Computed values

crystal, symmetry, system, theory, calculated Eg [eV], observed
MgS, Fm-3m, on the lattice of MgSe, DFT-PBE, 2.39, -
Mo2S2SeTe, P3m1, -, GW (G0W0@PBE), 0.74, -
ScInN2, R-3m, -, GW (G0W0@PBE), 2.69, -
Pb2SnTiO6, Fm-3m, -, DFT-PBE, 2.55, -
Be3La2P4, P-6m2, -, PBE+D3, 0.00, -
Hf3TiO8, P-4m2, -, DFT-HSE06, 3.83, -
Cd5ZnS6, R3, ε_biax = -2% in the (0001) plane, GLLB-SC, 2.52, -
Ba2ZrSnO6, P4/mmm, ε_biax = +2.4% in the (110) plane, GW (G0W0@PBE), 4.66, "unstrained BaZr0.5Sn0.5O3 (alloy, Pm-3m): band gap 4.2 eV (UV-vis diffuse reflectance at room temperature)"
GeSi2O6, C222, uniaxially strained by +1% along [001], HSE06@PBE, 6.52, -
WMoS4, P-6m2, ε_biax = +3% in the (0001) plane, GW (G0W0@PBE), 0.95, "unstrained WMoS4 (alloy, P63/mmc): band gap 1.4 eV (photoluminescence at ambient conditions)"
antifluorite Rb2S, Fm-3m, -, HSE06@PBE, 2.89, -
Ca2ZrTiO6, Fm-3m, -, HSEsol, 3.88, -
cubic CsCdCl3, Pm-3m, +1% biaxial strain in the (001) plane, PBE+D3, 1.70, unstrained CsCdCl3 (P63/mmc): optical gap 4.75 eV (optical absorption)
TaNbN2, P-6m2, ε_biax = +3.6% in the (10-10) plane, WC, 0.00, -
Al2ScIn3N6, C2, -, DFT-r2SCAN, 2.17, -
Zn2SSe, R3m, -, PBE0@PBE, 3.47, -
anduoite (ruthenium diarsenide), -, -, GW (G0W0@PBE), 0.81, "band gap 0.69 eV (powder, temperature-dependent resistivity)"
Hf2Au, I4/mmm, -, r2SCAN+rVV10, 0.00, -
Al2AsSb, R3m, ε_biax = +1.5% in the (0001) plane, PW91, 0.30, -
LaNiIn2, Cmmm, -, r2SCAN+rVV10, 0.00, -
CdZnS2, P3m1, -, GW (G0W0@PBE), 2.27, -
Pb3HfTi2O9, P4/mmm, -, LAK, 2.17, -
NiFe, R-3m, -, MS2, 0.00, -
O1-nickel dioxide, P-3m1, ε_biax = -1% in the (0001) plane, GW (G0W0@PBE), 1.58, -